Measurements on LiNaTe (Pnma) find a volume of 25.07 Å³/atom (diffraction). DFT-r2SCAN predicts that LiNaTe (#62) has a cell volume per atom of 24 Å^3/atom.
Experiment gives CdGeO3 (C2/c) a volume of 13.41 Å³/atom (diffraction). DFT-HSE06 gives cadmium metagermanate (#15) a cell volume per atom of 13 Å^3/atom.
r2SCAN+rVV10 gives As2Hg (#98) a cell volume per atom of 25 Å^3/atom.
DFT-r2SCAN predicts that AgScZr2O6 (P2/m) has a cell volume per atom of 18 Å^3/atom.